First-principles data

Task: estimate the PET-OMAD-S (machine-learned potential) result for Hf3Si3N8 (P31c).
Answer: elastic constant C44 34.04 GPa, Poisson's ratio (Hill average) 0.390, longitudinal speed of sound in a polycrystal 5.699 km/s, transverse speed of sound in a polycrystal 2.417 km/s and elastic Debye temperature 343.6 K

Measurements on unstrained RbBr (Fm-3m) find an electronic permittivity of 2.33 and a refractive index of 1.525 (at 10000 nm).
Task: estimate the LDA result for rubidium bromide (RbBr) (Pm-3m) (+2% biaxial strain in the (001) plane, other dimensions held).
Answer: mean electronic relative permittivity 3.101, long-wavelength refractive index (mean over directions) 1.761 and birefringence (extraordinary less ordinary index) 0.000

Task: estimate the LDA result for Na2Li2SSe (R3m) (remark: doubtful).
Answer: hole mass (harmonic mean over directions) 0.760 m_e

Task: estimate the PBEsol result for MgZn5O6 (P3m1) (-3% uniaxial strain along [1-100]).
Answer: calculated smallest direct gap 0.874 eV

Q: What does PET-OMat-S (machine-learned potential) give for In2Ga3P5 (R3m)?
A: The elastic constant C44 is 33.90 GPa.

Task: estimate the r2SCAN result for SnGe (P63mc).
Answer: density of states at the Fermi level 0.009 states/eV per atom

Experimentally, Sb2Se3 (orthorhombic, Pnma) has a = 11.775, b = 3.975, c = 11.626 Å (300 K, Pnma setting, powder XRD, on the paper's own axes). Experimentally, unstrained Sb2Se3 (orthorhombic, Pnma) has a density of 5.8 g/cm³.
Q: What does PBE+D3(BJ) give for Sb2Se3 (Pnma) (-1.5% biaxial strain in the (100) plane)?
A: The lattice constant a is 11.86 Å, the lattice constant b is 3.929 Å, the lattice constant c is 11.14 Å, the density is 6.145 g/cm³, the mean distance to the nearest neighbour is 2.695 Å and the shortest distance from Sb to its first shell of neighbours is 2.651 Å.

Q: What does PBE give for NbPtNi (Imm2)?
A: The calculated band gap is 0.00 eV.

Q: What does LDA give for Sn5GeC4 (Imm2)?
A: The formation energy is 0.78 eV per atom.

Q: What does PBE give for TaNbC2 (Cm) (-1.5% uniaxial strain along [100])?
A: The volume is 11.2 Å³ per atom.

Task: estimate the HSE06@PBE result for an ultrathin sheet of Hf4ZrS10 (+3% uniaxial strain in its plane, at right angles to a shortest lattice vector).
Answer: ionization energy 6.82 eV

Task: estimate the r2SCAN result for RuCo2Si6 (P-3m1) (+2% biaxial strain in the (11-20) plane, other dimensions held) (remark: doubtful).
Answer: energy relative to the unstrained cell 13.73 meV/atom

Q: What does rev-vdW-DF2 give for SnGe3S4 (Pm)?
A: The hole mass (harmonic mean over directions) is 0.445 m_e.

Q: What does PBEsol give for W3SO12 (P4mm) (at 4 GPa)?
A: The calculated band gap is 0.75 eV.

Task: estimate the PET-OMat-S (machine-learned potential) result for MnFePtCo (P4mm) (+1.2% biaxial strain in the (100) plane).
Answer: energy relative to the unstrained cell 2.678 meV/atom and mean in-plane stress, positive in tension 2.664 GPa

Measurements on unstrained WS2 (3R, R3m) find an electronic permittivity of 19 (in the basal plane, 298 K, derived from reflectance at 0.83 um). Measurements on unstrained WS2 (layered, uniaxial, P63/mmc) find a refractive index of 2.44 (at 1550 nm, along c, spectroscopic ellipsometry).
Task: estimate the PBE+D3(BJ) result for WS2 (P63/mmc) (+2.4% biaxial strain in the (0001) plane, other dimensions held).
Answer: lowest optical phonon at the zone centre (negative if imaginary) 26.73 cm⁻¹, mean electronic relative permittivity 11.78 and long-wavelength refractive index (mean over directions) 3.433

Q: What does PET-OMat-S (machine-learned potential) give for Mg2Co3Ni3C2 (P4mm)?
A: The bulk modulus is 181 GPa.

Q: What does HSE06@PBE give for LuNbP2I2 (Pm)?
A: The calculated smallest direct gap is 1.967 eV.

Task: estimate the PBEsol result for La2RuAlO6 (P4/mmm) (at 12 GPa).
Answer: density of states within about 0.2 eV of the Fermi level 0.272 states/eV per atom

Q: What does BLYP give for In3Al2NSb4 (R3m)?
A: The density of states within about 0.2 eV of the Fermi level is 0.175 states/eV per atom.

Task: estimate the BLYP result for Pb3F5Br (Cmc21) (at 4.5 GPa).
Answer: hole mass (harmonic mean over directions) 3.923 m_e

Task: estimate the AM05 result for La3Ag (P63/mmc) (at 1 GPa).
Answer: density of states within about 0.2 eV of the Fermi level 1.225 states/eV per atom

Task: estimate the PBE result for orthorhombic barium fluoride.
Answer: electron effective mass 0.78 electron masses

Task: estimate the PBEsol result for Sc3RuIr2P3 (Amm2) (-1% biaxial strain in the (010) plane).
Answer: lattice constant a 3.757 Å, lattice constant b 11.08 Å, lattice constant c 6.291 Å, density 9.048 g/cm³, mean distance to the nearest neighbour 2.494 Å and shortest distance from P to its first shell of neighbours 2.389 Å

Q: What does PET-OMAD-S (machine-learned potential) give for BAl2P2As (Imm2) (remark: without LO-TO splitting)?
A: The highest zone-center phonon is 688 cm⁻¹.

Task: estimate the PET-OMAD-S (machine-learned potential) result for Mg5Se2Te3 (C2/m).
Answer: lowest optical phonon at the zone centre (negative if imaginary) 61.19 cm⁻¹

Q: What does EAM (force field) give for Fe2CoNi (P-6m2)?
A: The elastic constant C44 is 40.45 GPa, the Poisson's ratio (Hill average) is 0.363, the longitudinal speed of sound in a polycrystal is 4.928 km/s, the transverse speed of sound in a polycrystal is 2.283 km/s and the elastic Debye temperature is 341.3 K.

Task: estimate the PBE result for CeCu2Ge2 (I4/mmm) (+1.5% biaxial strain in the (001) plane) (remark: doubtful).
Answer: density of states within about 0.2 eV of the Fermi level 1.310 states/eV per atom and spin polarisation near the Fermi level 70.72 %

Q: What does MACE-MPA-0 (machine-learned potential) give for BiIn3O6 (R3) (-1% biaxial strain in the (11-20) plane)?
A: The energy relative to the unstrained cell is 1.606 meV/atom and the mean in-plane stress, positive in tension is -1.845 GPa.

Q: What does r²SCAN+rVV10 give for TiSn2S2Se4 (P3m1) (+2% uniaxial strain along [11-20], other dimensions held)?
A: The calculated smallest direct gap is 0.370 eV.

Q: What does PET-OMat-S (machine-learned potential) give for VHI (P63/mmc)?
A: The elastic constant C44 is 9.30 GPa and the Poisson's ratio (Hill average) is 0.389.

When GaN (P63mc) is measured, the band gap is 3.4 eV (wurtzite, optical).
Q: What does PBE0 give for gallium nitride (GaN)?
A: The calculated smallest direct gap is 4.132 eV.